Task: estimate the HSE12s result for GeHfTi (I4/mmm).
Answer: theoretical bandgap 0.00 eV

Q: What does hybrid DFT (HSE06) give for ordered SiSe0.5S1.5 (C2)?
A: The theoretical bandgap is 3.90 eV.

Q: What does MS-B86bl give for GaAl3P2Sb2 (P-4m2) (-1% uniaxial strain along [001])?
A: The theoretical bandgap is 1.03 eV.

Task: estimate the hybrid DFT (HSE06) result for AuMgPtSc (P4mm).
Answer: theoretical bandgap 0.00 eV

Q: What does HISS+SOC give for HgSe4SiTl2 (I-42m) (at 0.5 GPa)?
A: The theoretical bandgap is 1.33 eV.

Task: estimate the HSE12s result for Co3Nb2O8 (P-1).
Answer: theoretical bandgap 4.58 eV

Experimentally, NaAsSe2 (gamma, monoclinic Pc) has a band gap of 1.87 eV (powder, 300 K, diffuse reflectance).
Task: estimate the hybrid DFT (HSE06) result for NaAsSe2 (R-3m).
Answer: theoretical bandgap 1.29 eV

Experimentally, unstrained SnSe0.8Te0.2 (alloy, Pnma) has an optical gap of 0.6 eV (298 K, Te content approximately 20%, near solubility limit).
Q: What does DFT (LDA) give for Sn5Se4Te (I4/mmm) (on the lattice of Pb5Se4Te)?
A: The theoretical bandgap is 0.00 eV.

Task: estimate the PBEsol+DMFT result for Ba2O6RuSr (R-3) (remark: not the ground state).
Answer: theoretical bandgap 0.00 eV

Q: What does DFT (LDA) give for Au3MgZr2 (P4/mmm)?
A: The theoretical bandgap is 0.00 eV.

Task: estimate the rVV10 result for HfPt2Se5Te (P3m1) (-1.6% biaxial strain in the (0001) plane).
Answer: theoretical bandgap 0.00 eV

Task: estimate the hybrid DFT (HSE06) result for In2P2S2Te5Se (P1) (+0.5% uniaxial strain along [010]).
Answer: theoretical bandgap 1.43 eV

Task: estimate the hybrid DFT (HSE06) result for BeZn3Se4 (P-43m).
Answer: theoretical bandgap 3.00 eV

Q: What does DFT-PBEsol give for AlGaIn2Se4 (C2) (+1.5% biaxial strain in the (001) plane)?
A: The theoretical bandgap is 1.07 eV.

Q: What does DD-RSH-CAM give for K2O8PbSe2 (R-3m)?
A: The theoretical bandgap is 7.28 eV.

Task: estimate the hybrid DFT (HSE06) result for aluminum arsenate (I4_1/amd).
Answer: theoretical bandgap 4.95 eV